## trigonal GeBiSb3Te7 (space group P3m1)
SCAN results
calculated smallest direct gap: 0.175 eV

## monoclinic Al3InN4 (space group C2/m)
DFT (PBE) results
calculated band gap: 2.89 eV

## HfSSe, ultrathin sheet
DFT (PBE) results
ionization potential: 5.82 eV

## Zn3Pt3Si2 (space group Pmmm), at 8 GPa
revPBE results
remark: doubtful: the k-mesh, or the interpolation on it, may be too coarse
density of states within about 0.2 eV of the Fermi level: 0.274 states/eV per atom

## trigonal PbCdTe2 (space group P3m1)
GLLB-SC results
remark: doubtful
hole mass (harmonic mean over directions): 0.519 m_e

## ScAlN2 (space group P4/mmm), -0.8% biaxial strain in the (110) plane
DFT (PBEsol) results
lattice constant a: 3.032 Å
lattice constant c: 4.281 Å
density: 4.218 g/cm³
mean distance to the nearest neighbour: 2.130 Å
shortest distance from Sc to its first shell of neighbours: 2.130 Å
longest distance from Sc to its first shell of neighbours: 2.158 Å

## WC-type MoN
DFT (PBEsol) results
density of states within about 0.2 eV of the Fermi level: 0.528 states/eV per atom
mean Fermi velocity: 6.442 10⁵ m/s

## InGaSe2, sheet
DFT-LDA results
lowest optical phonon at the zone centre (negative if imaginary): 45.49 cm⁻¹

## Ir4GeSi3 (space group Pm)
DFT-LDA results
density of states within about 0.2 eV of the Fermi level: 0.452 states/eV per atom

## rhombohedral YGaN2 (space group R-3m)
MACE-MPA-0 (machine-learned potential) results
lowest optical phonon at the zone centre (negative if imaginary): 89.18 cm⁻¹

## cubic La2O3
PET-MAD-S 1.6 (machine-learned potential) results
remark: without LO-TO splitting
highest zone-center phonon: 504 cm-1
experimental value: La2O3 (P-3m1): highest zone-centre phonon 408 cm⁻¹ (single crystal, Raman spectroscopy)

## orthorhombic AlGa2N3 (space group Imm2), (001)-plane biaxial strain: +0.5%
PET-OMat-S (machine-learned potential) results
volume: 11.4 Å³/atom